DFT results

DD-RSH-CAM run on SrHOCl (P63mc, #186) finished: theoretical widest band gap in the vicinity of the Fermi level = 8.894 eV, theoretical HOMO-LUMO gap = 8.894 eV
SOGGA11-X run on GaSH (P1, #1), Cd_Ga defect (site 2 of 2), 1 in every 8 substituted (remark: doubtful) finished: theoretical widest band gap in the vicinity of the Fermi level = 2.114 eV
DFT-HSE06 run on Mg2ZnS3 (Cc, #9) finished: theoretical widest band gap in the vicinity of the Fermi level = 4.068 eV, theoretical HOMO-LUMO gap = 4.068 eV
mBJ run on Ag2SiSeTe2 (Cm, #8) finished: theoretical widest band gap in the vicinity of the Fermi level = 0.909 eV, theoretical HOMO-LUMO gap = 0.909 eV
HSEsol run on calcium orthovanadate (C2/m, #12), K_Ca defect (site 1 of 2), 16.7% K-doped finished: theoretical widest band gap in the vicinity of the Fermi level = 4.184 eV, theoretical HOMO-LUMO gap = 0.000 eV, net spin magnetisation per cell = 1 Bohr magnetons, highest spin moment of any atom = 0.209 Bohr magnetons [observed: undoped Ca3V2O8 (R3c): optical gap 3.5 eV (fundamental absorption boundary, optical absorption)]
DD-r2SCANH run on germanium disulfide (Fdd2, #43), Br_S defect (site 1 of 3), 1 in every 24 substituted (remark: doubtful) finished: theoretical widest band gap in the vicinity of the Fermi level = 2.369 eV [observed: undoped GeS2 (amorphous): optical gap 3.2 eV (298 K, approximate)]
DFT-HSE06 run on zinc metastannate (Pnc2, #30), neutral Va_O defect (site 4 of 4), 40 atoms per supercell finished: theoretical widest band gap in the vicinity of the Fermi level = 2.324 eV, theoretical HOMO-LUMO gap = 2.324 eV [observed: undoped ZnSnO3 (R-3): band gap 3.7 eV (powder, optical absorption)]
HSE06+D3(BJ) run on PtCl2Br2 (P-1, #2) (remark: doubtful) finished: theoretical widest band gap in the vicinity of the Fermi level = 1.637 eV, theoretical HOMO-LUMO gap = 1.637 eV
DFT-r2SCAN run on Cd4Hg2S3Se3 (Pmm2, #25) finished: theoretical widest band gap in the vicinity of the Fermi level = 0.612 eV, theoretical HOMO-LUMO gap = 0.612 eV
DFT-HSE06 run on GeSi4 (I41/amd, #141), Al_Ge defect, 1 in every 10 substituted finished: theoretical widest band gap in the vicinity of the Fermi level = 0.937 eV, theoretical HOMO-LUMO gap = 0.000 eV [observed: Si0.8Ge0.2 (alloy, amorphous): optical gap 1.62 eV (film, hydrogenated (a-Si1-xGex:H), glow discharge)]
r2SCAN+D3(BJ) run on In4Se3S (Imm2, #44), Sb_Se defect (site 1 of 3), 1 in every 12 substituted finished: theoretical widest band gap in the vicinity of the Fermi level = 0.500 eV, theoretical HOMO-LUMO gap = 0.000 eV
r2SCAN+D3(BJ)-ATM run on Hf2ZrSiC4 (P3m1, #156), In_Si defect, 1 in every 4 substituted finished: theoretical widest band gap in the vicinity of the Fermi level = 1.143 eV, theoretical HOMO-LUMO gap = 0.000 eV
DFT-HSE06 run on HgZn5Te6 (P-4m2, #115), Sb_Te defect (site 2 of 3), 1 in every 12 substituted finished: theoretical widest band gap in the vicinity of the Fermi level = 1.351 eV, theoretical HOMO-LUMO gap = 0.000 eV
DD-r2SCANH run on Mo2S3Se (P-6m2, #187) finished: theoretical widest band gap in the vicinity of the Fermi level = 1.200 eV, theoretical HOMO-LUMO gap = 1.200 eV [observed: Mo2S3Se (alloy, P63/mmc): optical gap 1.79 eV (1 layer, photoluminescence)]
DD-r2SCANH run on YSc6GaN8 (Pmm2, #25) finished: theoretical widest band gap in the vicinity of the Fermi level = 1.157 eV, theoretical HOMO-LUMO gap = 1.157 eV
DFT-r2SCAN run on pyrite-type magnesium peroxide, Te_Mg defect, 1 in every 16 substituted finished: theoretical widest band gap in the vicinity of the Fermi level = 0.690 eV, theoretical HOMO-LUMO gap = 0.065 eV [observed: MgO2 (Pa-3): optical gap 4.41 eV (nanostructure, UV-Vis absorption)]